DFT results

B6V5 [Cmmm] by r2SCAN meta-GGA -> lattice constant a 2.965 Å, lattice constant b 21.13 Å, lattice constant c 3.030 Å; vs experimental value: a = 2.974 Å (quoted experiment, on the paper's own axes)
Ag3Cu7 [R-3m], Mg_Ag (next to 9 Ag and 3 Cu), with 16.7% magnesium by r2SCAN meta-GGA -> lattice constant a 2.705 Å, lattice constant c 63.58 Å, mean distance from the doped site to its 12 nearest neighbours 2.753 Å, change in volume per atom 0.295 %
Cd3S4Se2Zn3 [C2] by HSE06 hybrid DFT -> lattice constant a 12.92 Å, lattice constant b 5.712 Å, lattice constant c 8.142 Å, density 4.795 g/cm³, mean distance to the nearest neighbour 2.428 Å, β of the conventional cell 109.1 °
S8V5 [C2/m], Sb_V (site 1 of 3), sublattice concentration 1/10 by DFT (PBEsol) -> lattice constant a 11.19 Å, lattice constant b 6.535 Å, lattice constant c 7.980 Å, mean distance from the doped site to its 6 nearest neighbours 2.616 Å, change in volume per atom 8.125 %
phi-AgIn2, Sc_Ag, sublattice concentration 1/8 by r2SCAN meta-GGA (remark: doubtful: the k-mesh, or the interpolation on it, may be too coarse) -> lattice constant a 6.928 Å, lattice constant c 5.693 Å
AsIn3NSb [Imm2] by r2SCAN meta-GGA -> lattice constant a 4.158 Å, lattice constant b 4.182 Å, lattice constant c 17.49 Å
Ti2OF5 [Imm2], Sc substituting for Ti, 1 in 8 by r2SCAN meta-GGA -> lattice constant a 5.534 Å, lattice constant b 7.642 Å, lattice constant c 5.534 Å, mean distance from the doped site to its 6 nearest neighbours 2.007 Å, change in volume per atom 1.597 %
Ti4AuSiN2 [P-6m2], As substituting for Si, 1 in 4 by r2SCAN meta-GGA -> lattice constant a 3.033 Å, lattice constant c 12.98 Å, mean distance from the doped site to its 12 nearest neighbours 2.835 Å, change in volume per atom 0.560 %
Nb2S5Se3W2 [Pm], Cl_S (site 2 of 5), sublattice concentration 1/10 by r2SCAN+D3(BJ) -> lattice constant a 5.723 Å, lattice constant b 3.293 Å, lattice constant c 12.50 Å, mean distance from the doped site to its 3 nearest neighbours 2.510 Å, change in volume per atom -0.181 %
MoS3SeW, substitutional vanadium on the W site in a sheet, sublattice concentration 1/6 by DFT (PBEsol) -> lattice constant a 3.171 Å, lattice constant b 5.485 Å, height between the outermost atoms 3.284 Å, mean distance from the doped site to its 6 nearest neighbours 2.379 Å, change in area per atom -0.324 %
Au2SnU [R-3m], Pb_Sn, sublattice concentration 1/8 by DFT (PBEsol) -> lattice constant a 4.923 Å, lattice constant c 12.03 Å, mean distance from the doped site to its 8 nearest neighbours 3.048 Å, change in volume per atom 0.535 %
AlIrMgZr [F-43m], Ga_Al, with 12.5% gallium by HSE06 hybrid DFT -> lattice constant a 6.402 Å, mean distance from the doped site to its 8 nearest neighbours 2.779 Å, change in volume per atom -0.067 %
Pt2Si [P31m], Mg_Si (site 1 of 2), sublattice concentration 1/9 by DFT (PBEsol) -> lattice constant a 6.559 Å, lattice constant c 3.516 Å, mean distance from the doped site to its 9 nearest neighbours 2.596 Å, change in volume per atom 1.263 %
Hg2PdZr [P4/mmm] by r2SCAN meta-GGA -> lattice constant a 2.932 Å, lattice constant c 4.618 Å, density 12.52 g/cm³, mean distance to the nearest neighbour 2.932 Å, mean distance from Zr to its 12 nearest neighbours 3.046 Å, mean distance from Pd to its 12 nearest neighbours 3.046 Å
ordered Ga0.4Al0.6P [Cm], Si_P (site 5 of 5), sublattice concentration 1/15 by r2SCAN meta-GGA -> lattice constant a 6.705 Å, lattice constant b 3.872 Å, lattice constant c 16.00 Å, mean distance from the doped site to its 4 nearest neighbours 2.406 Å, change in volume per atom 0.823 %
Ag2AlNiTe4 [C2] by DFT (PBEsol) (remark: doubtful: the differences between the cells may be largely numerical noise or rounding) -> lattice constant a 8.604 Å, lattice constant b 12.04 Å, lattice constant c 6.075 Å
Ba2O5W [Pnma], Sb_W, sublattice concentration 1/4 by r2SCAN meta-GGA -> lattice constant a 7.449 Å, lattice constant b 5.745 Å, lattice constant c 11.56 Å, mean distance from the doped site to its 6 nearest neighbours 1.994 Å, change in volume per atom 0.754 %
NbSe8TaW2 [P3m1], Mo_W (site 2 of 2), sublattice concentration 1/8 by r2SCAN+rVV10 -> lattice constant a 3.380 Å, lattice constant c 26.05 Å, mean distance from the doped site to its 6 nearest neighbours 2.549 Å, change in volume per atom 0.049 %
Hf5N6Nb [P-6m2] by r2SCAN meta-GGA -> lattice constant a 3.112 Å, lattice constant c 16.37 Å
NdNi2Sb2 [P4/nmm] by DFT (PBEsol) -> lattice constant a 4.427 Å, lattice constant c 9.809 Å, density 8.727 g/cm³, mean distance to the nearest neighbour 2.645 Å, shortest distance between two atoms 2.466 Å
wurtzite-stannite Cu2MgSe4Si, Ni_Cu, sublattice concentration 1/8 by HSE06 hybrid DFT -> lattice constant a 7.968 Å, lattice constant b 6.834 Å, lattice constant c 6.550 Å, mean distance from the doped site to its 4 nearest neighbours 2.436 Å, change in volume per atom -0.038 %
Al10NbW [P312], Hg_Al (site 2 of 5), sublattice concentration 1/40 by r2SCAN meta-GGA -> lattice constant a 4.949 Å, lattice constant c 8.870 Å, mean distance from the doped site to its 12 nearest neighbours 2.871 Å, change in volume per atom 1.193 %
ordered PbS0.75Se0.25 [Fmm2], In_Pb (next to 5 S and 1 Se), sublattice concentration 1/16 by DFT (PBEsol) -> lattice constant a 8.410 Å, lattice constant b 11.86 Å, lattice constant c 8.399 Å, mean distance from the doped site to its 6 nearest neighbours 2.892 Å, change in volume per atom -0.902 %
As2Rh5Y2 [P4/mmm], Ag_Rh (14-fold site), sublattice concentration 1/20 by r2SCAN meta-GGA -> lattice constant a 4.209 Å, lattice constant c 8.752 Å, mean distance from the doped site to its 14 nearest neighbours 2.984 Å, change in volume per atom 0.774 %